rSCAN predicts that Pb2LiCuS2F2 in P-4m2 (-3.6% biaxial strain in the (001) plane) has a V/N of 16 Å^3/atom.
r2SCAN predicts that CoNiIn12 in I4/mmm (+0.75% biaxial strain in the (110) plane) has a V/N of 23 Å^3/atom.
r2SCAN predicts that CaAuGa6 in P4/mmm has a V/N of 20 Å^3/atom.
PBEsol predicts that Ti10B5CSi4 in Pm (+1% uniaxial strain along [100]) has a V/N of 13 Å^3/atom.
LDA predicts that CaLaSe2 in P4/mmm has a V/N of 26 Å^3/atom.
SOGGA predicts that NbCrN in P4/nmm (-0.8% biaxial strain in the (100) plane) has a V/N of 11 Å^3/atom. In the lab, unstrained NbCrN (P4/nmm) shows a volume of 11.36 Å³/atom (diffraction).
HSE03 gives LuCo2As2 in I4/mmm a V/N of 15 Å^3/atom.
r2SCAN predicts that Ta2NbTe4 in Pm has a V/N of 26 Å^3/atom.
MACE-MPA-0 (machine-learned potential) predicts that Hf6CoSe2 in P-62m (+0.8% uniaxial strain along [1-100]) has a V/N of 19 Å^3/atom.
r²SCAN+D3(BJ) gives N in Cmcm (at 3 GPa) a V/N of 15 Å^3/atom.
HSE06 predicts that CoAu4Ni2Cu in P4mm (remark: doubtful: the cell isn't fully relaxed) has a V/N of 15 Å^3/atom.
PBEsol predicts that MgCdZn4O6 in P3 has a V/N of 12 Å^3/atom.
r²SCAN+D3(BJ)+SOC gives C6H4BCl3N2Se in C2/m a V/N of 14 Å^3/atom. Experimentally, it has a volume of 14.43 Å³/atom (296 K, diffraction).
HSE06 predicts that Ag2HfTeO6 in Fm-3m has a V/N of 12 Å^3/atom.
LDA predicts that CsAlAsH in P3m1 (+1.6% biaxial strain in the (0001) plane) has a V/N of 24 Å^3/atom.
MACE-MPA-0 (machine-learned potential) predicts that HgBi2O4 in C2/m has a V/N of 20 Å^3/atom.
PET-OMat-S (machine-learned potential) gives Hg6S4SeTe in P3m1 a V/N of 29 Å^3/atom.
r2SCAN gives Mg2Hg2S3Se in R3m a V/N of 25 Å^3/atom.
r2SCAN gives CsTcF6 in R-3m (+3% biaxial strain in the (0001) plane) (remark: doubtful: two programs disagree under PBEsol) a V/N of 19 Å^3/atom.
PET-OMat-S (machine-learned potential) gives Mn3FePt4 in P4/mmm (remark: not the ground state) a V/N of 15 Å^3/atom.
HISS gives IrCu4Ag in P3m1 a V/N of 13 Å^3/atom.
r²SCAN+rVV10 predicts that ZrV2SeS5 in Cm has a V/N of 20 Å^3/atom.
rVV10 gives C14N2H6SeO in P1 a V/N of 10 Å^3/atom.
MACE-MPA-0 (machine-learned potential) gives Ba2Ga2O5 in Imma a V/N of 15 Å^3/atom.